formula; space group; method; formation energy per atom [eV/atom]; experiment
Na2Ir(OH)6; P-1; r2SCAN+rVV10; -1.22; -
LiAgZr2F11; C2/m; r²SCAN; -3.35; -
Sr2AgSb; Fm-3m; r²SCAN; -0.81; -
LiY4RhSi4; P21/m; r²SCAN; -0.88; -
Th2MnAl4; Cmcm; r²SCAN; -0.42; -
CaGaO2Cl; C2/m; r²SCAN; -2.56; -
nantokite (CuCl); -; r2SCAN+rVV10; -0.58; formation enthalpy -134.7 kJ/mol (zincblende, 298 K)
RbAuS; Cmcm; r²SCAN; -0.89; -
MgHfO2; P63/mmc; r²SCAN; -2.73; -
Ca4Mn2RuO9; R3; r2SCAN+U; -2.49; -
MnTcF6; P2/c; r²SCAN; -2.61; -
alpha-CrF4; -; r²SCAN; -2.70; formation enthalpy -2.493 eV per atom (give or take 0.027, at 298 K, from gas-phase and heterogeneous equilibria)